Simulation summary

PET-OMat-S (machine-learned potential) gives TiCrSe2 (P-31m) (remark: doubtful: it relaxed to a cell whose proportions differ from the given one's by over 8%) a cell volume per atom of 18 A^3/atom.
DFT-PBEsol predicts that ordered Si0.5Ge0.5 (R-3m) (biaxial ε∥ = -1.5%, (0001) plane) has a cell volume per atom of 21 A^3/atom.
DFT-HSE06 gives MgGe2Zn2O5 (R3m) a cell volume per atom of 14 A^3/atom.
DFT-r2SCAN predicts that RbK4AgSb2 (R-3m) has a cell volume per atom of 38 A^3/atom.
PBEsol+D3 predicts that Cs2GeCl5Br (I4mm) (+0.8% strain applied along the [110] axis) has a cell volume per atom of 28 A^3/atom.
HISS gives MnCo4Ga3 (R-3m) (-1.2% biaxial strain in the (0001) plane) (remark: doubtful) a cell volume per atom of 14 A^3/atom.
Experimentally, ReO3 (Pm-3m) has a volume of 13.02 Å³/atom (diffraction). DFT-HSE06 predicts that cubic ReO3 (Pm-3m) has a cell volume per atom of 13 A^3/atom.
DFT-r2SCAN predicts that K2TeCl4I2 (I4/mmm) (under 4.5 GPa) has a cell volume per atom of 29 A^3/atom.
DFT-PBEsol predicts that Sr4Ti3O10 (I4/mmm) (+1.6% biaxial strain in the (110) plane) has a cell volume per atom of 13 A^3/atom.
DFT-PBEsol predicts that Sc3Ga (Pm-3m) has a cell volume per atom of 20 A^3/atom.
TPSS gives NbCu (P4/mmm) a cell volume per atom of 15 A^3/atom.
HSEsol gives V2Nb2CN3 (P4mm) a cell volume per atom of 10 A^3/atom.